DFT results

According to PET-OMat-S (machine-learned potential), anatase TiO2 (I41/amd) (+1% biaxial strain in the (001) plane) has a V/N of 11.8 Å³ per atom. Experimentally, unstrained TiO2 (I41/amd) has a volume of 11.35 Å³/atom (298 K, diffraction).

At the PBEsol level, MoTiN2 (P-6m2) (-0.8% equibiaxial strain in (0001)) shows a V/N of 9.5 Å³ per atom.

According to PBEsol, cubic HfSnO3 has a V/N of 13.7 Å³ per atom.

According to PET-OMAD-S (machine-learned potential), In3Ga4Sb2As5 (R3m) has a V/N of 26.8 Å³ per atom.